First-principles data

Within DFT-HSE06, Ga2AlInO6 [R3] is found to have a calculated energy gap of 4.43 eV.

The (010) surface of Sc4InN5 [Immm] (6.8 Å film) was studied in DFT-r2SCAN, where its calculated energy gap equals 1.10 eV.

The (0001) surface of Mo3TlTe3 [P63/m] (11.5 Å film) was studied in DFT-PBE, where its calculated energy gap equals 0.00 eV.

The (100) facet of LiC [Immm] (d_slab = 5.4 Å) was studied in HSE06@PBE, where its calculated energy gap equals 4.55 eV.

The (010) facet of zinc monoarsenide [Pbca] (d_slab = 11.0 Å) was studied in HSE06@PBE, where its calculated energy gap equals 1.31 eV. In the lab, bulk ZnAs (Pbca) shows a band gap of 0.9 eV (diffuse reflectance).

Within WC, Nb₂TaC₃ [Immm] is found to have a calculated energy gap of 0.00 eV.

Within DFT-HSE06, the (110) facet of chalcopyrite silver gallium selenide (d_slab = 4.2 Å) is found to have a calculated energy gap of 3.21 eV. Experiment gives bulk AgGaSe2 (I-42d) a band gap of 1.83 eV.

The (11-20) facet of ordered Ga₀.₇₅Al₀.₂₅As [P3m1] (d_slab = 10.0 Å) was studied in HSE06+D3(BJ), where its calculated energy gap equals 1.91 eV. In experiments on Ga0.75Al0.25As (alloy, F-43m), the band gap is 1.81 eV (film, 300 K, direct, reflectivity).